Crystal	Symmetry	Theory	Result	experimental value
ZrCl4	P2/c	revPBE+D3	computed bandgap 3.6 eV	-
CsCeCdSe3	Cmcm	revPBE+D3	formation energy from the elements -1.3 eV atom⁻¹	-
VCo3	P63/mmc	BEEF-vdW	local spin moment on V 0.84 μ_B; local spin moment on Co 1.02 μ_B	-
LiZnN	F-43m	LDA	V/N 9 Å³ per atom	volume 9.67 Å³/atom (diffraction)